Calculated properties

AgC4As3 (Ima2) by r2SCAN+D3(BJ) → volume 17.3 A^3/atom
trigonal UCu<sub>2</sub>P<sub>2</sub> (P-3m1, No. 164) by HSE06 → magnetic moment per atom 0.40 μB/atom
K2TaNbO6 (Fm-3m) by HSE06 (remark: doubtful: it includes the strain energy of another functional's geometry) → E − E(Cm) 5.55 meV/atom
tetragonal CrPt<sub>9</sub>Cu<sub>2</sub> (P4/mmm, No. 123) by PBEsol+SOC → density of states within about 0.4 eV of the Fermi energy 1.020 states/eV per atom, largest local magnetic moment (spin contribution) 2.298 Bohr magnetons, maximum absolute site-resolved orbital moment m<sub>orb</sub> 0.141 Bohr magnetons
monoclinic KIn<sub>2</sub>GaI<sub>4</sub> (P2/m, No. 10) by PBEsol → shear modulus (VRH average) 7.25 GPa, Young's modulus E in the Hill approximation 19.07 GPa, ν<sub>H</sub> 0.316, isotropic aggregate V<sub>P</sub> 2.440 km/s, isotropic aggregate V<sub>S</sub> 1.266 km/s
tetragonal CsMg<sub>4</sub>SbBi<sub>2</sub> (P4/mmm, No. 123) by PBEsol → calculated bandgap energy 0.79 eV
tetragonal RuSi<sub>2</sub> (P4/mmm, No. 123) by MACE-MPA-0 (machine-learned potential) → volume 14.2 A^3/atom
C2Cl4N3P (Cmcm), at 2 GPa by r2SCAN+D3(BJ) → cell parameter a 6.636 angstrom, unit cell dimension b 12.56 angstrom, c-axis lattice parameter 8.301 angstrom, volumetric mass density 2.293 g cm⁻³, average nearest-neighbor distance 1.556 angstrom, distance from chlorine to the closest atom in its first coordination shell 1.736 angstrom
tetragonal TaRhAu (I4mm, No. 107) by N12 → formation enthalpy -0.32 eV atom⁻¹
monoclinic Mg<sub>3</sub>CdZnSeTe<sub>4</sub> (Cm, No. 8) by PBEsol → frequency of the lowest Γ-point optical mode (negative values denote imaginary frequencies) 31.06 cm⁻¹
triclinic C<sub>4</sub>H<sub>10</sub>Se (P1, No. 1), +1% biaxial strain in the (010) plane by DD-r2SCANH → calculated minimum direct energy gap 6.618 eV
HgMgSeTe (P-4m2) by r²SCAN → average electron effective mass 0.10 mₑ
CoPdPt (Imm2), on the lattice of CoPdNi by PBEsol → density of states within about 0.2 eV of the Fermi energy 0.922 states/eV per atom, ⟨v<sub>F</sub>⟩ 3.760 10⁵ m/s, spin polarisation near the Fermi level -33.25 %, largest local magnetic moment (spin contribution) 1.797 Bohr magnetons
monoclinic AgC<sub>5</sub>N<sub>6</sub>H<sub>3</sub> (P2<sub>1</sub>/c, No. 14), +2.4% uniaxial strain along [001] by DD-r2SCANH → calculated minimum direct energy gap 4.466 eV
orthorhombic BaCaHf<sub>2</sub>O<sub>6</sub> (Pmm2, No. 25) by r²SCAN → calculated minimum direct energy gap 4.505 eV
rhombohedral TiBi<sub>2</sub>AlO<sub>6</sub> (R3, No. 146) by MACE-MPA-0 (machine-learned potential) → elastic modulus C<sub>44</sub> 40.05 GPa, ν<sub>H</sub> 0.334, isotropic aggregate V<sub>P</sub> 4.590 km/s, isotropic aggregate V<sub>S</sub> 2.292 km/s, Debye temperature from elastic constants 333.9 K
orthorhombic PdGe<sub>2</sub> (Cmce, No. 64), +1.5% uniaxial strain along [001] by r²SCAN → cell parameter a 11.56 angstrom, unit cell dimension b 5.975 angstrom, c-axis lattice parameter 6.071 angstrom, volumetric mass density 7.973 g cm⁻³, average nearest-neighbor distance 2.586 angstrom, distance from germanium to the closest atom in its first coordination shell 2.554 angstrom
rhombohedral CoNiCl<sub>6</sub> (R-3m, No. 166) by BEEF-vdW → spin polarisation near the Fermi level 52.00 %, largest local magnetic moment (spin contribution) 0.832 Bohr magnetons
monoclinic Sr<sub>3</sub>Ca<sub>3</sub>HfO<sub>8</sub> (C2/m, No. 12), +1% uniaxial strain along [001] by mBJ → calculated bandgap energy 5.46 eV
trigonal KCaSbCl<sub>6</sub> (P312, No. 149) by PBEsol → average electron effective mass 1.11 mₑ
Pb4GeSi7 (P3m1) by PBEsol → volume 25.5 A^3/atom
monoclinic C<sub>6</sub>HI<sub>2</sub>N<sub>3</sub>O<sub>6</sub> (C2, No. 5), at 1.5 GPa by HSE06+D3 → volume 14.2 A^3/atom
Mn2Cu3 (I4/mmm) by r²SCAN (remark: not the ground state) → volume 13.0 A^3/atom
minium (lead(II,IV) oxide), +2% biaxial strain in the (100) plane by r²SCAN → volume 18.9 A^3/atom; vs measured: unstrained Pb3O4 (P42/mbc): volume = 18.20 Å³/atom (293 K, diffraction)
hexagonal V<sub>4</sub>InAlC<sub>2</sub> (P-6m2, No. 187), at 9 GPa by SOGGA → volume 11.7 A^3/atom
orthorhombic C<sub>6</sub>H<sub>11</sub>NO<sub>2</sub> (Pna2<sub>1</sub>, No. 33), at 8 GPa by HSE06+D3 → calculated bandgap energy 6.31 eV
monoclinic carbon dioxide (P2<sub>1</sub>/c, No. 14) by PBEsol (remark: doubtful) → average electron effective mass 1.33 mₑ
triclinic copper fluorosilicate (P-1, No. 2) by HSE06 → largest local magnetic moment (spin contribution) 0.873 Bohr magnetons
monoclinic lanthanum disilicate (C2/m, No. 12) by DD-PBE0 → calculated bandgap energy 7.42 eV
tetragonal silicon (P4<sub>2</sub>/mnm, No. 136) by optPBE-vdW → strong-absorption onset (α = 10 μm⁻¹) 2.003 eV, R at 589 nm 40.86 %, refractive index at a wavelength of 589 nm 4.454, k at 589 nm 0.616, refractive index at a wavelength of 193 nm 0.864, k at 193 nm 2.652; vs measured: Si (phase not stated): refractive index = 3.418 (single crystal, at 299792 nm, at 1 THz, float-zone, high resistivity)
TaRh2 (Immm) by AM05 (remark: doubtful: it includes the strain energy of another functional's geometry) → formation enthalpy -0.41 eV atom⁻¹
orthorhombic NiVO<sub>4</sub> (Imma, No. 74), +1.2% biaxial strain in the (001) plane by r²SCAN → maximum first-shell bond length around nickel 2.074 angstrom, strain component in the direction normal to (001) -0.595 %